First-principles data

Within PET-OMAD-S (machine-learned potential), CuPt-type In0.5Ga0.5As is found to have a transverse sound velocity vt of the polycrystalline aggregate of 2.306 km s⁻¹ and a Debye temperature from elastic constants of 259.9 K.
Within DFT-PBE, orthorhombic ordered Ta0.5Nb0.5 (Cmmm, #65) (with the lattice vectors of TaMo) is found to have a transverse sound velocity vt of the polycrystalline aggregate of 2.076 km s⁻¹ and a Debye temperature from elastic constants of 272.3 K. Experiment gives unstrained Ta0.5Nb0.5 (alloy, Im-3m) a Debye temperature of 260 K (calorimetric, low-temperature specific heat).